Computed values

According to HSE06 hybrid DFT, iron palladium platinum boride (Fe4PdPtB4) in P4/m has a net moment of 1.2 μB/atom. At the r2SCAN meta-GGA level, cubic Laves phase EuPt2 shows a net moment of 2.3 μB/atom. When it is measured, the net moment is 2.33 μB/atom (by magnetisation measurements, on a single crystal).